{"compound": "monoclinic ZrTiI8", "space_group": "C2", "system": "-1.5% biaxial strain in the (100) plane, other dimensions held", "method": "r2SCAN+D3(BJ)", "energy difference ΔE with respect to the unstrained lattice [meV/atom]": 2.387, "avg. in-plane stress (+ = tension) [GPa]": -0.622}
{"compound": "romarchite (tin monoxide)", "system": "+0.8% biaxial strain in the (100) plane", "method": "LDA", "remark": "doubtful: so small a gap may close between the k-points", "calculated E_g [eV]": 0.07, "experiment": "unstrained SnO (P4/nmm): band gap = 0.7 eV"}
{"compound": "hexagonal WMoS2Se2", "space_group": "P-6m2", "method": "MACE-MPA-0+D3(BJ) (machine-learned potential)", "E_form [eV atom⁻¹]": -0.81}
{"compound": "zinc blende SiGe", "method": "GFN1-xTB (tight binding)", "polycrystalline longitudinal sound velocity [km/s]": 5.954, "transverse acoustic velocity v_T in polycrystalline form [km/s]": 3.280, "Debye temperature Θ_D from the average sound velocity [K]": 381.9}